DFT results

- Mg2SeTe in I-42d: PBEsol lowest optical phonon at the zone centre (negative if imaginary) 58.55 cm⁻¹, mean electronic relative permittivity 5.273, long-wavelength refractive index (mean over directions) 2.296, birefringence (extraordinary less ordinary index) 0.004
- Nb7Ir in I4/mmm: r2SCAN (remark: without LO-TO splitting) top optical phonon 247 cm-1
- KNaMg2P2 in P4mm: PBEsol energy of formation -0.6 eV/atom
- B3 BeSe, biaxial ε_∥ = +1.2%, (111) plane: CAM-B3LYP calculated band gap 6.4 eV; vs experimental value: unstrained BeSe (adamantine, F-43m): band gap = 4.3 eV (300 K)
- Cl6Mo in P-31m, at p = 1 GPa: PBEsol+DMFT largest lasting moment of a d shell in the paramagnet 0.000 μB, largest instantaneous moment of a d shell 1.698 μB
- IrMnMoNi in Pmmm: LDA density of states within about 0.2 eV of the Fermi level 0.826 states/eV per atom, mean Fermi velocity 3.015 10⁵ m/s, spin polarisation near the Fermi level 12.64 %, largest spin moment on one atom 1.870 μB
- CsH2NaPd in I4mm, biaxial ε_∥ = +1.5%, (001) plane: r²SCAN+D3(BJ)-ATM lowest optical phonon at the zone centre (negative if imaginary) -37.03 cm⁻¹
- BiCo2GaO6 in R3: SevenNet-0 (machine-learned potential) (remark: not the ground state) volume 11 Å³/atom
- Ba2BiNbO6 in C2/m, +1.6% uniaxial strain along [001], other dimensions held: HSE06 calculated band gap 3.1 eV; vs experimental value: Ba2BiNbO6 (double perovskite, R-3): band gap = 2.8 eV (film, 300 K, UV-vis-NIR absorption)
- Ga2MgSe4 in P-42m: AM05 energy of formation -0.7 eV/atom
- CaMg2Rh6Sr3 in R3m: PBEsol transverse speed of sound in a polycrystal 2.063 km/s, elastic Debye temperature 258.1 K
- MgAg2SiSSe3 in Cm: HLE17 (remark: doubtful) hole mass (harmonic mean over directions) 0.983 m_e
- K4Pd2SeTe3 in Cm: PBEsol (remark: doubtful) mean electron mass 0.39 m_e
- AlBN2 in Pmc2_1, biaxial ε_∥ = -1%, (001) plane: r²SCANh calculated band gap 5.6 eV
- BaO3Pb2 in C2/c: r2SCAN hole mass (harmonic mean over directions) 0.675 m_e, highest zone-centre vibration of the computed cell 528.1 cm⁻¹
- MoV in Pm-3m, 1/1 superlattice: LDA density of states within about 0.4 eV of the Fermi level 0.765 states/eV per atom, shear modulus (Hill average) 81.87 GPa, Young's modulus (Hill average) 222.2 GPa, Drude plasma energy (mean over directions) 8.281 eV, resistivity times mean free path, ρλ (mean over directions) 5.761 10⁻¹⁶ Ω m², Poisson's ratio (Hill average) 0.357
- Heusler AlCu2Ti, +3% [110] uniaxial strain, lateral dimensions fixed: PET-OMat-S (machine-learned potential) energy relative to the unstrained cell 8.397 meV/atom, uniaxial stress, positive in tension 6.397 GPa
- BaS3Y2 in P-3m1: TM density of states within about 0.2 eV of the Fermi level 0.381 states/eV per atom
- MnTe in F-43m: PBEsol+SOC (remark: not the ground state) density of states within about 0.2 eV of the Fermi level 0.499 states/eV per atom, largest spin moment on one atom 4.346 μB, largest orbital moment on one atom, in size 0.024 μB; vs experimental value: MnTe (NiAs type, P63/mmc): ordered moment = 5 μB (for Mn)
- C2CoSc in Amm2: r2SCAN energy of formation -0.4 eV/atom
- In2PdPt in Immm: PET-OMat-S (machine-learned potential) volume 18 Å³/atom
- Ga4InN5 in I-4m2: PBEsol (remark: without LO-TO splitting) top optical phonon 676 cm-1
- BeCdS4Zn2 in Cm: r2SCAN calculated band gap 2.6 eV
- WIr2Ni in P4/mmm: RPA@r²SCAN energy of formation -0.1 eV/atom
- KAu2SbSe4 in I-42m: rev-vdW-DF2 density of states within about 0.2 eV of the Fermi level 0.561 states/eV per atom
- BiSb3O6 in Pc: LDA (remark: doubtful: it includes the strain energy of another functional's geometry) energy of mixing from Bi2O3 and Sb2O3 in the Pccn structure -5.798 meV/atom
- CdPb3S3Se in R3m: PET-MAD-S 1.6 (machine-learned potential) bulk modulus 58 GPa
- YLuCu2Te4 in P2/m: AM05 (remark: doubtful: it includes the strain energy of another functional's geometry) energy of formation -0.8 eV/atom
- GaSiSrZn2 in I4mm, uniaxial strain ∥ [100]: +1.6%: HSE12s density of states within about 0.2 eV of the Fermi level 0.211 states/eV per atom, energy relative to the unstrained cell 1.811 meV/atom, uniaxial stress, positive in tension 1.754 GPa
- As2BaPt2 in I4/mmm: PBEsol phonon-limited resistivity at 300 K 22 μΩ cm
- AlAsGa2P2 in Imm2: mBEEF volume 21 Å³/atom
- L12 Ni3Pd: PBEsol calculated band gap 0.0 eV